First-principles data

| Formula | Space group | Case | Theory | Remark | Result | measured |
|---|---|---|---|---|---|---|
| GaAl3N2P2 | Pm | - | PET-OMat-S (machine-learned potential) | - | Θ_D (elastic) 600.2 K | - |
| Pd4Co2Si3 | Amm2 | - | PET-OMat-S (machine-learned potential) | - | ΔE_f -0.6 eV per atom | - |
| Mg3Bi2 | P-3m1 | lattice parameters set to Mg3Sb2 values | GGA-PBE | - | incompressibility 52 GPa | unstrained Mg3Bi2 (P-3m1): bulk modulus 38.4 GPa (resonant ultrasound spectroscopy) |
| δ1-MoN | - | uniaxial strain ∥ [1-100]: +2%, transverse dimensions constant | PET-MAD-S 1.6 (machine-learned potential) | without LO-TO splitting | highest phonon wavenumber at q = 0 (without LO–TO splitting) 395 cm⁻¹ | - |
| CrB4 | Immm | biaxially strained by +2% in the (010) plane | optB86b-vdW | - | average DOS within approximately ±0.2 eV of the Fermi level 0.116 states/eV per atom | - |
| HfSiGe2 | P-4m2 | - | LAK | - | average volume per atom 26 Å³/atom | - |
| MgZnSi2O6 | R3 | - | SevenNet-l3i5 (machine-learned potential) | without LO-TO splitting | highest phonon wavenumber at q = 0 (without LO–TO splitting) 749 cm⁻¹ | - |
| AlAs | - | biaxially strained by -1.5% in the (001) plane | GLLB-SC | - | theoretical direct band gap 3.131 eV | unstrained AlAs (F-43m): smallest direct gap 2.9 eV (300 K) |